## NbMo (Fd-3m)
HSE06 hybrid DFT results
remark: doubtful: it includes the strain energy of another functional's geometry
heat of formation: -0.1 eV per atom

## hafnium tungsten titanium oxide (HfWTi$_2$O$_8$) (Cmmm), (010) slab, film thickness 10.0 Å
HSE06 hybrid DFT results
DOS within ~0.2 eV of E$_F$: 0.320 states/eV per atom

## AgSbS2 (Pnma), (100) surface, 9.3 Å film
r2SCAN meta-GGA results
computed E$_g$^dir: 1.145 eV
observed: bulk AgSbS2 (miargyrite, monoclinic, Cc): band gap = 1.72 eV (powder, diffuse reflectance spectroscopy)

## magnesium indium gallium oxide (MgIn$_3$Ga$_2$O$_8$) (Imm2)
DFT-LDA results
remark: doubtful: it includes the strain energy of another functional's geometry
heat of formation: -2.0 eV per atom

## hexagonal Si$_3$Ti$_5$, Y$_{Ti}$ defect (8-fold site), 1 in every 20 substituted
r2SCAN meta-GGA results
substitution energy E$_{sub}$: 2.5 eV

## O$_4$SiZn$_2$ phase II, In$_{Si}$ defect, 1 in every 4 substituted
r2SCAN+rVV10 results
computed maximum bandgap in the neighbourhood of the Fermi energy: 2.620 eV
computed HOMO-LUMO energy gap ΔE$_{HL}$: 0.000 eV
observed: undoped O4SiZn2 (willemite, R-3): band gap = 5.4 eV

## cadmium zinc sulfide (CdZn$_2$S$_3$) (R3m), Ga$_{Zn}$ defect (site 1 of 2), 1 in every 8 substituted
r2SCAN+D3(BJ) results
remark: doubtful: the moment doesn't fit the electron count, so bands are partly filled on this k-mesh
total magnetization of the cell: 0.630 Bohr magnetons
largest single-site spin moment (m$_{max}$): 0.158 Bohr magnetons

## intermetallic TiNiCu$_4$Al$_2$ (Pmmm), Ni$_{Al}^{0}$ defect (next to 2 Al, 8 Cu and 2 Ti), simulation box of 32 atoms
r2SCAN meta-GGA results
DOS within ~0.4 eV of E$_F$: 0.582 states/eV per atom

## cesium rubidium lanthanum oxide (CsRbLa$_2$O$_4$) (P-6m2)
HSEsol results
computed electronic band gap: 4.4 eV

## Al$_3$As$_2$InSb$_2$ (P3m1)
HSE06 hybrid DFT results
computed maximum bandgap in the neighbourhood of the Fermi energy: 0.426 eV
computed HOMO-LUMO energy gap ΔE$_{HL}$: 0.426 eV

## intermetallic Zr$_3$TiAu$_4$In$_8$ (I4/mmm)
SevenNet-0 (machine-learned potential) results
volume: 21 Å3/atom

## intermetallic Sc$_5$Co$_2$Au (Fmmm), Au$_{Sc}^{0}$ defect (site 3 of 3), simulation box of 32 atoms
r2SCAN meta-GGA results
average outward displacement of the defect's nearest neighbors: 0.189 Å
largest atomic shift in the host crystal: 0.376 Å

## Ti2NAs (R3m), (11-20) surface, 4.7 Å film
r2SCAN meta-GGA results
γ$_{surf}$: 1.8 J/m^2

## intermetallic VNi$_2$Al$_3$ (P4/mmm)
DFT (PBEsol) results
heat of formation: -0.5 eV per atom

## Ti3Cu3O (Fd-3m), Se substituting for O, 1 in 4
MACE-MPA-0 (machine-learned potential) results
substitution energy E$_{sub}$: 4.8 eV

## magnesium manganese sulfide (Mg$_5$MnS$_6$) (C2/m), Se$_{S}$ defect (site 1 of 2), 16.7% Se doping
HISS results
computed maximum bandgap in the neighbourhood of the Fermi energy: 3.660 eV
computed HOMO-LUMO energy gap ΔE$_{HL}$: 3.660 eV
total magnetization of the cell: 5 Bohr magnetons
largest single-site spin moment (m$_{max}$): 4.609 Bohr magnetons

## OSrTeZn (Cmc2$_1$), (100) slab, film thickness 8.5 Å
r2SCAN meta-GGA results
electron affinity: 2.4 eV

## intermetallic LiTiPtAl (P4/nmm)
r2SCAN meta-GGA results
lattice constant a: 4.561 Å
lattice parameter c: 5.781 Å
ρ: 7.646 g/cm³
⟨d$_{NN}$⟩: 2.661 Å
average distance from Al to its 10 nearest neighbors: 2.738 Å

## stannite CdCu$_2$S$_4$Sn, Te$_{Cd}$ defect, 1 in every 4 substituted
r2SCAN meta-GGA results
computed maximum bandgap in the neighbourhood of the Fermi energy: 0.252 eV
computed HOMO-LUMO energy gap ΔE$_{HL}$: 0.252 eV
observed: undoped CdCu2S4Sn (tetragonal, I-42m): band gap = 1.38 eV

## francium rhodium fluoride (FrRhF$_6$) (R-3), (11-20) slab, film thickness 4.0 Å
r2SCAN meta-GGA results
⟨d$_{NN}$⟩: 2.025 Å
film thickness (nucleus to nucleus): 2.979 Å
shortest interatomic distance d$_{min}$: 1.852 Å

## intermetallic Ca$_3$Mg$_2$Al (Cmmm), V$_{Al}^{0}$ defect, simulation box of 36 atoms
DFT (PBEsol) results
DOS within ~0.4 eV of E$_F$: 0.725 states/eV per atom

## intermetallic Mo$_3$Zn (Pm-3n), V$_{Mo}^{0}$ defect, simulation box of 32 atoms
r2SCAN meta-GGA results
DOS within ~0.4 eV of E$_F$: 0.680 states/eV per atom

## tungsten arsenide (WAs$_2$) (C2/m), Ta$_{W}$ defect, 8.33% Ta doping
v2-sregTM results
DOS within ~0.4 eV of E$_F$: 0.412 states/eV per atom

## lanthanum nickel gold antimonide (La$_2$Ni$_4$AuSb$_3$) (P-4m2), Hg$_{Au}$ defect, 1 in every 4 substituted
r2SCAN meta-GGA results
lattice constant a: 4.458 Å
lattice parameter c: 9.982 Å
mean distance between the dopant and its 4 nearest neighbours: 2.559 Å
relative change in volume per atom: 0.422 %

## intermetallic CaMg$_5$Y$_4$ (P4/mmm), Y$_{Mg}^{0}$ defect (site 1 of 3), simulation box of 40 atoms
r2SCAN+D3(BJ) results
DOS within ~0.4 eV of E$_F$: 0.985 states/eV per atom

## intermetallic Ti$_4$Ir$_3$ (P-1), V$_{Ir}^{0}$ defect (site 2 of 3), simulation box of 28 atoms
HSE06 hybrid DFT results
DOS within ~0.4 eV of E$_F$: 0.472 states/eV per atom

## As$_3$B$_5$InP$_3$ (Cm), V$_{As}^{0}$ defect (next to 4 B), simulation box of 36 atoms
r2SCAN meta-GGA results
DOS within ~0.4 eV of E$_F$: 0.160 states/eV per atom

## ScCuIn (P-62m), (10-10) surface, 6.3 Å film
DFT-LDA results
DOS within ~0.2 eV of E$_F$: 0.990 states/eV per atom

## sodium platinum sulfide (Na$_2$PtS$_2$) (Cmc2$_1$), (100) slab, film thickness 5.3 Å
HSE06 hybrid DFT results
remark: doubtful: the k-mesh, or the interpolation on it, may be too coarse
IP: 4.7 eV

## Al$_4$NP$_3$ (Cm), Sn$_{Al}$ defect (site 3 of 4), 1 in every 16 substituted
r2SCAN+SOC results
remark: doubtful: it includes the strain energy of another functional's geometry
substitution energy E$_{sub}$: 2.5 eV

## rock-salt GaTe, Cd$_{Ga}$ defect, 1 in every 16 substituted
MACE-MPA-0 (machine-learned potential) results
substitution energy E$_{sub}$: 0.0 eV

## ZrTiPd (P4/nmm), (001) surface, 10.5 Å film
r2SCAN+rVV10 results
DOS within ~0.2 eV of E$_F$: 1.836 states/eV per atom